Computed values

rhombohedral hafnium titanium nitride HfTi4N5 (R-3m), neutral Ti vacancy (site 1 of 2), 40-atom simulation cell, with respect to the elemental phases | MACE-MPA-0 (machine-learned potential) | formation energy: 3.5 eV
monoclinic indium gallium phosphide InGaP2 (Cm) | DFT-PBE | volume: 23 Å³/atom
La3Ag3AuSn4 (Cm) | PET-MAD-S 1.6 (machine-learned potential) | volume: 25 Å³/atom
ScSbSe2Te (R3m), sheet, 1 layer | DFT (LDA) (remark: doubtful: it includes the strain energy of another functional's geometry) | formation energy: -0.8 eV/atom
trigonal ZrSSe (P3m1), two-dimensional structure, 3 monolayers | rev-vdW-DF2 | mean distance to the nearest neighbour: 2.609 Å | height between the outermost atoms: 15.07 Å | mean spacing of the layers: 6.019 Å
monoclinic intermetallic FeCo2Pd2 (C2/m) | PET-OMat-S (machine-learned potential) | bulk modulus: 164 GPa
CoTe (P63/mmc), (11-20) surface, 3.9 Å film | DFT-PBE | work function: 4.3 eV
hexagonal SnNi3, (0001) slab, 10.6 Å thick layer | LDA (VWN) (remark: doubtful: it includes the strain energy of another functional's geometry) | surface energy: 1.9 J/m2
elemental silicon, (111) slab, H-capped slab of thickness 12.6 Å | DFT-PBE | computed band gap: 1.0 eV [measured: bulk Si (diamond cubic, Fd-3m): band gap = 1.1 eV]
hexagonal tantalum lead selenide TaPbSe2 (P-6m2), (11-20) slab, 10.2 Å thick layer | AM05 | computed band gap: 0.0 eV [measured: bulk TaPbSe2 (P-6m2): band gap = 0 eV (a metal, no gap)]
orthorhombic scandium niobium silicide ScNbSi2 (Pmc21), neutral Si interstitial, 32-atom simulation cell, with respect to the elemental phases | DFT-PBE | formation energy: 3.7 eV
orthorhombic TiGeO4 (Cmmm), (010) slab, 16.1 Å thick layer | PBE0 | computed band gap: 3.4 eV